Simulation summary

compound  symmetry  functional  remark  result  expt.
Nb₃Ru₂Mo₂  R3̄m, no. 166  PET-OMAD-S (machine-learned potential)  without LO-TO splitting  highest optical phonon frequency at Γ 243 cm^-1  -
GeSi₂C₂Sn  P3m1, no. 156  PET-OMat-S (machine-learned potential)  -  heat of formation 0.47 eV/atom  -
NaCl-type InP  -  SG4  -  cell volume per atom 20.1 Å³ per atom  InP (F-43m): volume 25.27 Å³/atom (diffraction)
MnCoNiMg  F4̄3m, no. 216  PET-OMat-S (machine-learned potential)  -  cell volume per atom 12.5 Å³ per atom  -